GGA-PBEsol run on Fe3Co4Pd (Pm), -1.5% biaxial strain in the (001) plane finished: longest Pd–neighbour distance in the first coordination sphere = 3.145 Å, strain perpendicular to the (001) plane = 2.414 %
r²SCAN run on In4GaP5 (I-4) finished: harmonic mean of the directional hole effective masses = 0.181 mₑ, G_Hill = 37.95 GPa, VRH-averaged elastic modulus E = 96.77 GPa, elastic constant C11 = 114.0 GPa, elastic constant C12 = 45.84 GPa
MEAM (force field) run on B2 FeAl, +1% strain applied along the [110] axis finished: volume = 12.5 Å3/atom; vs expt.: unstrained FeAl (Pm-3m): volume = 12.32 Å³/atom (diffraction)
HSE06 run on LuIrSi3 (I4mm, tetragonal) (remark: doubtful: it includes the strain energy of another functional's geometry) finished: ΔE_f = -0.80 eV per atom
DD-PBE0 run on Mg3Al2SiO8 (Cm, monoclinic) finished: calculated lowest direct band-gap energy E_dir = 6.767 eV
LDA run on TlIBr6 (R-3m, rhombohedral) (remark: doubtful: it includes the strain energy of another functional's geometry) finished: ΔE_f = -0.43 eV per atom
r2SCAN+D3(BJ) run on P (P42/mnm, tetragonal) finished: energy difference ΔE with respect to the Pa-3 phase = -331.8 meV per atom
r²SCAN run on LuAsSb (P4/nmm) (remark: without LO-TO splitting) finished: top zone-centre optical mode = 152 1/cm
GGA-PBEsol run on AcLaTl2Te3Se (C2/m), +1% biaxial strain in the (001) plane finished: CBM effective mass = 0.69 mₑ
HISS run on Ru4Rh2NiAl7 (C2/m, monoclinic), at 6 gigapascals finished: calculated E_g = 0.00 eV
HSE06 run on AuIn (Pnma, orthorhombic), +2.4% strain applied along the [100] axis finished: volume = 21.3 Å3/atom
HSE06 run on Ti2VSn (P42/mmc, tetragonal) finished: calculated E_g = 0.00 eV